compound & space group & case & functional & remark & result & lab value \\
\hline
CuBr₂ & C2/m & at 3 GPa & rVV10 & - & average volume per atom 22.8 A^3/atom & CuBr2 (C2/m) at ambient pressure: volume = 25.58 Å³/atom (293 K, diffraction) \\
AgIn & P6̄m2 & +1% biaxial strain in the (11-20) plane & MACE-MPA-0 (machine-learned potential) & - & total energy per atom referenced to zero strain 0.791 meV per atom; average in-plane stress (σxx + σyy)/2 (tensile > 0) 0.588 GPa & - \\
TiS₂ & - & atomically thin sheet & HSEsol & - & computed band gap Eg 0.50 eV & - \\
ZrNb₃ & Cmmm & -2.4% biaxial strain in the (001) plane & PET-OMat-S (machine-learned potential) & - & total energy per atom referenced to zero strain 6.852 meV per atom; average in-plane stress (σxx + σyy)/2 (tensile > 0) -2.226 GPa & - \\
TaCr5N6 & Cm & - & DFT (PBE) & - & ΔHf -0.55 eV per atom & - \\
4H-SnS₂ & - & - & HSE06@PBE & - & computed direct band gap 2.358 eV & SnS2 (CdI2 type, P-3m1): smallest direct gap = 2.88 eV (single crystal, forbidden direct transitions, optical absorption) \\
MnFeNi & P3m1 & - & DFT-LDA & - & ρ_calc 9.465 g/cm³; mean nearest-neighbour distance 2.350 Å; unit cell dimension a 2.406 Å; lattice parameter c 5.929 Å; mean bond length between the Ni site and its 12 nearest neighbours 2.435 Å & - \\
Ru₂Ni & P6₃/mmc & - & DFT (r2SCAN) & doubtful: it includes the strain energy of another functional's geometry & ΔHf 0.12 eV per atom & - \\
CoAu₂CuSn₄ & P2/m & - & DFT (PBEsol) & - & computed band gap Eg 0.00 eV & - \\
MnP-type FeAs & Pnma & +1.2% biaxial strain in the (010) plane & DFT-LDA & doubtful & near-Fermi-level density of states (DOS, window half-width ≈ 0.2 eV) 0.402 states/eV per atom & - \\
ordered AlP₀.₂₅As₀.₅Sb₀.₂₅ & Pm & - & DFT (PBE) & - & computed direct band gap 0.800 eV & - \\
Ga2PAs & Pmn21 & - & DFT (PBEsol) & doubtful & εs 14.1 & - \\
FeAl₂ & I4/mmm & on the lattice of RuAl2 & MACE-MPA-0 (machine-learned potential) & - & elastic stiffness constant C44 98.62 GPa; Poisson's ratio (Hill) 0.155; longitudinal sound velocity vl (polycrystalline) 5.657 km s⁻¹; vt (polycrystal) 3.614 km s⁻¹; elastic-constant Debye temperature TD 493.1 K & - \\
HfGeSi & F222 & - & DFT (PBE) & - & computed band gap Eg 0.00 eV & - \\
InAl₂Sb₃ & Imm2 & - & DFT (PBE) & - & computed direct band gap 0.638 eV & - \\
Sn6SSe3Te2 & Pm & - & PET-OMAD-S (machine-learned potential) & without LO-TO splitting & highest Γ-point phonon frequency 170 cm⁻¹ & - \\
body-centered cubic Si & Im3̄m & - & rev-vdW-DF2 & - & near-Fermi-level density of states (DOS, window half-width ≈ 0.4 eV) 0.469 states/eV per atom; relative energy vs. the Pm3̄m polymorph 202.7 meV per atom & - \\
SnTaTe₄ & P6̄m2 & - & revTPSS & doubtful: it includes the strain energy of another functional's geometry & ΔHf -0.16 eV per atom & - \\
Ir2Pd2GeSi3 & Pm & - & PET-OMat-S (machine-learned potential) & - & isotropic shear modulus μ (Hill approximation) 71.58 GPa; Hill Young's modulus EH 187.2 GPa & - \\
Cs₂S₃ & Cmc2₁ & - & DFT (PBEsol) & - & average volume per atom 33.1 A^3/atom & volume = 34.21 Å³/atom (diffraction) \\
ordered Hg₀.₇₅Zn₀.₂₅Se & P3m1 & - & hybrid DFT (HSE06) & - & computed band gap Eg 0.30 eV & - \\
ordered Si₀.₅Ge₀.₅O₂ & Cmmm & -1.5% uniaxial strain along [001] & DFT-LDA & - & computed direct band gap 2.789 eV & - \\
CrVTe₄ & P2/m & - & DFT-LDA & doubtful: it includes the strain energy of another functional's geometry & ΔHf -0.13 eV per atom & - \\
BiSbS₃ & - & atomically thin sheet & PBE0@PBE & - & computed band gap Eg 2.01 eV & - \\